Simulation summary

At the HSE level, chalcopyrite GaAgS2 [I-42d] shows a computed largest Eg near the Fermi energy of 2.223 eV and a computed occupied-unoccupied gap of 2.223 eV. In the lab, it shows a band gap of 2.64 eV (optical absorption edge).
At the HSE level, rhombohedral VSc3O6 [R-3] (remark: doubtful) shows a computed largest Eg near the Fermi energy of 2.923 eV.
According to BLYP, selenium-site chlorine (Cl_Se) in monoclinic Ag2BaSiS3Se [Cm] (1-in-4 replacement) has a computed largest Eg near the Fermi energy of 0.612 eV and a computed occupied-unoccupied gap of 0.000 eV.
At the DD-r2SCANH level, a neutral vacant oxygen site (Va_O) (site 4 of 7) in monoclinic Zn4Cd2MgO7 [Cm] (42 atoms per supercell) shows a computed largest Eg near the Fermi energy of 2.208 eV and a computed occupied-unoccupied gap of 2.208 eV.
At the PBE0-1/3 level, orthorhombic ordered Ge0.6Si0.4 [Imm2] shows a computed largest Eg near the Fermi energy of 1.931 eV and a computed occupied-unoccupied gap of 1.931 eV. Experiment gives Ge0.6Si0.4 (alloy, amorphous) an optical gap of 1.41 eV (film, hydrogenated alloy).
At the DD-r2SCANH level, gallium-site zinc (Zn_Ga) in monoclinic NbGaO4 [C2/m] (Zn doping level: 16.7%) shows a computed largest Eg near the Fermi energy of 3.080 eV, a computed occupied-unoccupied gap of 3.052 eV, a net spin magnetic moment per cell of 1 μB and a maximum site-projected spin moment of 0.804 μB.
At the HSE level, β-SeO2 shows a computed largest Eg near the Fermi energy of 5.182 eV and a computed occupied-unoccupied gap of 5.182 eV.
According to GGA-PBEsol, H substituting for O in ilmenite CdSnO3 [R-3] (1 in 24) has a computed largest Eg near the Fermi energy of 1.469 eV and a computed occupied-unoccupied gap of 0.000 eV. In the lab, undoped CdSnO3 (ilmenite, R-3) shows a band gap of 3.07 eV.
According to M11, nickel-site hafnium (Hf_Ni) in O1-NiO2 (1-in-9 replacement) has a computed largest Eg near the Fermi energy of 7.372 eV and a computed occupied-unoccupied gap of 7.372 eV.
According to HSE, a neutral vacant iodine site (Va_I) (next to 1 In and 5 Tl) in monoclinic In2Tl3I5 [C2/m] (30 atoms per supercell) has a computed largest Eg near the Fermi energy of 2.066 eV and a computed occupied-unoccupied gap of 0.000 eV.
According to HSE, arsenic-site tellurium (Te_As) in monoclinic In2Cs2As2O [C2/m] (1-in-8 replacement) has a computed largest Eg near the Fermi energy of 1.353 eV and a computed occupied-unoccupied gap of 0.000 eV.
According to GGA-PBEsol, Cl substituting for I in CsCaI3 [R-3c] (1 in 18) (remark: doubtful: the cells may differ in a second way, such as a distortion that only some of them made, so their differences needn't come from the stated change) has a computed largest Eg near the Fermi energy of 3.770 eV and a computed occupied-unoccupied gap of 3.770 eV.